[PET-MAD-S 1.6 (machine-learned potential)] Ge9Si2C5 [Pm, no. 6] (remark: without LO-TO splitting): highest zone-center phonon frequency = 1429 cm⁻¹
[SevenNet-l3i5 (machine-learned potential)] V3RuCN3 [P3m1] (remark: without LO-TO splitting): highest zone-center phonon frequency = 833 cm⁻¹
[PET-OMAD-S+D3(BJ) (machine-learned potential)] sphalerite (zinc sulphide) (remark: without LO-TO splitting): highest zone-center phonon frequency = 293 cm⁻¹ [experimental value: highest zone-centre phonon = 278 cm⁻¹ (at 16 K, by Raman scattering)]
[DFT-PBEsol] L10 FeNi [P4/mmm, no. 123] (remark: without LO-TO splitting): highest zone-center phonon frequency = 300 cm⁻¹
[PBE+D3(BJ)] CdCl2-type nickel(II) chloride [R-3m, no. 166], at 4.5 GPa (remark: without LO-TO splitting): highest zone-center phonon frequency = 293 cm⁻¹
[PET-OMat-S (machine-learned potential)] ordered VGe0.5Sn0.5 [P3m1, no. 156] (remark: without LO-TO splitting): highest zone-center phonon frequency = 312 cm⁻¹
[DFT-PBEsol] BeHg2Te3 [P3m1, no. 156] (remark: without LO-TO splitting): highest zone-center phonon frequency = 458 cm⁻¹
[DFT-PBE] lithium aluminum telluride [R-3m, no. 166] (remark: without LO-TO splitting): highest zone-center phonon frequency = 329 cm⁻¹
[PET-OMat-S (machine-learned potential)] La2CsCAs [P4mm, no. 99] (remark: without LO-TO splitting): highest zone-center phonon frequency = 220 cm⁻¹
[PET-OMAD-S (machine-learned potential)] AlInSc2N4 [P4/mmm, no. 123] (remark: without LO-TO splitting): highest zone-center phonon frequency = 738 cm⁻¹
[DFT-PBE] ZnTeO4 [Pnma, no. 62] (remark: without LO-TO splitting): highest zone-center phonon frequency = 774 cm⁻¹
[DFT-PBE] AlGa2PAs2 [Imm2, no. 44], biaxially strained by +0.5% in the (001) plane (remark: without LO-TO splitting): highest zone-center phonon frequency = 400 cm⁻¹
[DFT-PBEsol] VScPb2O6 [Amm2, no. 38] (remark: without LO-TO splitting): highest zone-center phonon frequency = 814 cm⁻¹
[DFT-PBE] CaC2-type barium acetylide (remark: without LO-TO splitting): highest zone-center phonon frequency = 1845 cm⁻¹ [experimental value: highest zone-centre phonon = 1832 cm⁻¹ (powder)]
[PET-OMat-S (machine-learned potential)] ZnHgCd2Se4 [Cm, no. 8] (remark: without LO-TO splitting): highest zone-center phonon frequency = 202 cm⁻¹
[DFT-PBE] cubic tungsten(VI) oxide, -3% [110] uniaxial strain (remark: without LO-TO splitting): highest zone-center phonon frequency = 601 cm⁻¹